Computed values

compound; symmetry; system; method; remark; result; measured
alpha-quartz GeO2(0001) surface; -; thickness t = 5.8 Å; DFT (LDA); -; calculated band gap 1.98 eV; bulk GeO2 (hexagonal, quartz type, P3121): band gap = 6.6 eV
TiSnS3Se; P3m1; neutral vacant S site (site 2 of 3), calculated in a cell of 24 atoms; PBE+D3(BJ); doubtful: the moment doesn't fit the electron count, so bands are partly filled on this k-mesh; "net spin moment of the cell 1.875 μB; largest spin moment on one atom 0.412 μB"; -
La3YAl4O12; Im-3m; -; r2SCAN+D3(BJ)-ATM; -; formation energy -3.64 eV per atom; -
HfSSe; -; neutral vacant Hf site (next to 1 S and 5 Se) in a sheet, calculated in a cell of 27 atoms; DFT (LDA); doubtful; electron affinity 5.10 eV; -
zincblende GaN; -; substitutional Si impurity at the Ga site, substituted fraction x = 1/16; DFT (LDA); doubtful: it includes the strain energy of another functional's geometry; substitution energy 0.03 eV; -
alpha-NaS(10-10) surface; P-62m; thickness t = 17.7 Å; revTPSS; -; calculated band gap 0.58 eV; -
monoclinic GaTe; C2/m; sheet, 2 layers; PBE+D3(BJ); -; electron affinity 3.67 eV; -
SnSi2; Cm; substitutional In impurity at the Sn site (site 3 of 4), substituted fraction x = 1/12; DFT (r2SCAN); -; calculated gap between filled and empty levels 0.000 eV; -
BaPbSn2S4(010) surface; C2/m; thickness t = 10.5 Å; PET-OMat-S (machine-learned potential); -; surface energy 0.35 J/m²; -
HfC; I4/mmm; neutral vacant C site, +1% biaxial strain in the (001) plane, 32-atom supercell; DFT-PBEsol; -; density of states within about 0.4 eV of the Fermi level 0.191 states/eV per atom; -
GaAl4P5(100) surface; Imm2; thickness t = 7.8 Å; HSE06@PBE; -; electron affinity 3.98 eV; -
CoFe(110) surface; Pm-3m; thickness t = 6.0 Å; DFT (LDA); -; net magnetic moment 2.20 μB per atom; -
Y3InP4; Pm-3m; neutral vacant P site (next to 2 In and 4 Y), relative to the pure elements, supercell of 32 atoms; PET-OMAD-S (machine-learned potential); -; formation energy 1.77 eV; -
Ru3RhAl4; Im-3m; neutral Al-on-Rh antisite, 32-atom cell; WC; doubtful; density of states within about 0.4 eV of the Fermi level 0.634 states/eV per atom; -
Th2Zn; I4/mcm; -; DFT-PBEsol; -; "elastic constant C33 106.2 GPa; elastic constant C44 40.01 GPa; Poisson's ratio (Hill average) 0.316; longitudinal speed of sound in a polycrystal 3.226 km/s; transverse speed of sound in a polycrystal 1.673 km/s; elastic Debye temperature 188.9 K"; -
Sn3Ge7; Cm; substitutional Sb impurity at the Sn site (next to 2 Ge and 2 Sn), 16.7% Sb-doped; DFT-PBE; -; density of states within about 0.4 eV of the Fermi level 0.165 states/eV per atom; -
NiGe; R-3m; (11-20) surface, 8.4 Å film; DFT-PBEsol; -; work function 4.65 eV; -
Ga2Al2N2AsP; P2; -; PET-OMAD-S (machine-learned potential); -; "highest zone-centre vibration of the computed cell 541.9 cm⁻¹; energy of mixing from GaAlNAs and GaAlNP in the P2221 structure 3.431 meV/atom"; -
Pt2GeSi; Pmc2_1; -; DFT (LDA); -; "lattice constant a 3.647 Å; lattice constant b 5.969 Å; lattice constant c 5.615 Å"; -
WMo3N4; P-6m2; neutral Mo vacancy (site 2 of 2), 32-atom cell; DFT-PBEsol; -; density of states within about 0.4 eV of the Fermi level 0.375 states/eV per atom; -
In4Te3(10-11) surface; R-3m; thickness t = 7.4 Å; PET-OMAD-S (machine-learned potential); -; surface energy 0.38 J/m²; -
B2 ZrRu; -; -; DFT (r2SCAN); -; volume 17.3 Å³ per atom; volume = 17.16 Å³/atom (diffraction)
MnTaSe2Te2; P-6m2; substitutional Pb impurity at the Mn site, substituted fraction x = 1/4; DFT (LDA); "not the ground state; doubtful"; net spin moment of the cell 7.068 μB; -
LiBi; P4/mmm; (110) surface, 18.8 Å film; DFT-PBEsol; doubtful: the k-mesh, or the interpolation on it, may be too coarse; work function 3.89 eV; -
A15 Mo3Os; Pm-3n; Fe substituting for Os, 1 in 8; r2SCAN+rVV10; doubtful: it includes the strain energy of another functional's geometry; substitution energy 0.42 eV; -
CoAl; P63/mmc; (10-10) surface, 7.0 Å film; PET-OMat-S (machine-learned potential); doubtful: the cells may differ in a second way, such as a distortion that only some of them made, so their differences needn't come from the stated change; surface energy 1.15 J/m²; -
Zr2Se3Te; Cm; 2D slab, 2 monolayers; PBE+D3(BJ); doubtful; density of states within about 0.2 eV of the Fermi level 0.140 states/eV per atom; -
Hf2ZrC3(10-10) surface; P-3m1; thickness t = 5.7 Å; DFT-PBEsol; -; density of states within about 0.2 eV of the Fermi level 0.667 states/eV per atom; -
LaB2O4Br; P-1; -; MACE-MPA-0 (machine-learned potential); -; bulk modulus 66 GPa; -
Mg4Ge2SnSiN8; P1; -; DFT-PBEsol; -; mean distance from Sn to its 4 nearest neighbours 2.052 Å; -
ZrN; Immm; -; vdW-DF2; -; calculated band gap 0.00 eV; ZrN (NaCl type, Fm-3m): band gap = 0 eV (a metal, no gap)
NbSiC2; Cm; -; MACE-MPA-0 (machine-learned potential); -; volume 12.1 Å³ per atom; -